- Ruddlesden-Popper Ba₃Zr₂S₇ [P4₂/mnm], r2SCAN+rVV10 optimized structure: r2SCAN+rVV10 with independent particles and HSE06's gap, where absorption reaches 1 per μm (remark: by direct transitions alone, 0.22 eV above the indirect gap) calculated optical bandgap 1.79 eV; vs observed: band gap 1.28 eV (single crystal, 295 K, photoluminescence peak)
- α-Mg₃Bi₂ [P3̄m1]: r2SCAN second-order elastic constant C33 77.6 GPa, second-order elastic constant C44 14.3 GPa, second-order elastic constant C66 17.8 GPa
- InBr [Cmcm], r2SCAN+rVV10 optimized structure: RPA atomisation energy per atom 2.59 eV/atom
- ilmenite NaBiO3 [R-3]: r2SCANh a-axis lattice constant 5.558 Å, c lattice constant 15.872 Å; vs observed: a = 5.567, c = 15.989 Å (neutron powder diffraction)